Simulation summary

DFT-LDA gives a 2D form of strontium iodide in R$\bar{3}$m (1 layer) a hole mass (harmonic mean over directions) of 0.613 m_e.
optB88-vdW gives neutral S$_\text{Se}$ (site 2 of 3) in TaPt$_{2}$S$_{3}$Se$_{3}$ in P3m1 (36-atom cell) a density of states within about 0.4 eV of the Fermi level of 0.249 states/eV per atom.
DFT (PBEsol) gives TiNbSb in P4/nmm a volume of 18 Å³/atom.
Experimentally, CdSe0.6Te0.4 (hexagonal, P63mc) has a band gap of 1.55 eV (film, optical absorption). HSE06 hybrid DFT predicts that Cd5Se3Te2 in R3m has a calculated smallest direct gap of 0.975 eV.
MS0 gives a (1 0 0) slab of In$_{5}$PAs$_{4}$ in Imm2 (8.6 Å film) an electron affinity of 3.9 eV.
r²SCAN+rVV10 gives a (1 0 0) slab of cobalt phosphosulfide in P2$_{1}$/c (10.7 Å film) an ionization energy of 5.3 eV.
r2SCAN meta-GGA predicts that Cd$_\text{Lu}$ in pyrochlore lutetium stannate (1 in 8) (remark: doubtful: the moment doesn't fit the electron count, so bands are partly filled on this k-mesh) has a net spin moment of the cell of 0.706 μB and a largest spin moment on one atom of 0.056 μB.
DFT (PBEsol) gives ScZrRuIn in P4mm (remark: without LO-TO splitting) a top optical phonon of 265 cm-1.
HSE06 hybrid DFT gives Br$_\text{Te}$ (site 3 of 3) in a sheet of HfZr$_{2}$Se$_{3}$Te$_{3}$ (1 in 9) (remark: doubtful: it includes the strain energy of another functional's geometry) a substitution energy of -0.6 eV.
r²SCAN+D3(BJ)-ATM predicts that a (11$\bar{2}$0) slab of Ga$_{3}$N$_{2}$P in P3m1 (8.5 Å film) has an ionization energy of 5.1 eV.
HSE03+SOC predicts that a neutral Pt interstitial in BaPtBiO6 in P312 (27-atom cell) has a density of states within about 0.4 eV of the Fermi level of 0.252 states/eV per atom.
DFT (PBEsol) gives Pt substituting for Pd (site 4 of 4) in Nb2Pd9In in P4/mmm (1 in 18) a density of states within about 0.4 eV of the Fermi level of 0.755 states/eV per atom.
optB88-vdW gives Rh$_\text{Co}$ in filled skutterudite Co$_{4}$SnSb$_{12}$ (1 in 8) a density of states within about 0.4 eV of the Fermi level of 0.383 states/eV per atom.
When bulk MgF2 (P42/mnm) is measured, the optical gap is 11.8 eV (single crystal). HSE12 predicts that a (1 0 1) slab of rutile magnesium fluoride (12.8 Å film) has a calculated band gap of 8.8 eV.
HSE06+D3 predicts that a 2D form of CaBiBS$_{4}$ in C2/m (2 layers) has a calculated smallest direct gap of 3.035 eV.
r²SCAN+D3(BJ) predicts that trigonal rubidium hexafluorogermanate has an elastic constant C44 of 16.90 GPa, a Poisson's ratio (Hill average) of 0.277, a longitudinal speed of sound in a polycrystal of 3.669 km/s, a transverse speed of sound in a polycrystal of 2.038 km/s and an elastic Debye temperature of 272.4 K.
DFT (PBEsol) predicts that YNi$_{2}$Zn$_{4}$ in P4$_{2}$/mnm has an energy of formation of -0.3 eV/atom.
AM05 gives ZnSnAsSb in Cc an energy of formation of 0.0 eV/atom.
r²SCAN+D3(BJ) gives neutral V$_\text{As}$ (site 3 of 3) in InGa$_{6}$P$_{4}$As$_{3}$ in Cm (42-atom cell) (remark: doubtful) a net spin moment of the cell of 1 μB and a largest spin moment on one atom of 0.113 μB.
OFR2 predicts that Ni$_\text{Pt}$ in BaPtCu in P$\bar{6}$m2 (1 in 8) has a density of states within about 0.4 eV of the Fermi level of 0.464 states/eV per atom.
rev-vdW-DF2 predicts that ZrSe2 in Pca21 (remark: doubtful: it includes the strain energy of another functional's geometry) has an energy of formation of -1.3 eV/atom.
RS-DDH predicts that a neutral O interstitial in InSbCl6 in P312 (24-atom cell) has a calculated widest gap near the Fermi level of 4.579 eV and a calculated gap between filled and empty levels of 4.579 eV.
r2SCAN meta-GGA gives a (0 0 1) slab of VW in Imma (13.0 Å film) a work function of 4.9 eV.
PET-OMAD-S (machine-learned potential) predicts that a neutral Rh vacancy in Ba4RhO in P2/m (24-atom cell, from the pure elements) has a defect formation energy of 0.6 eV.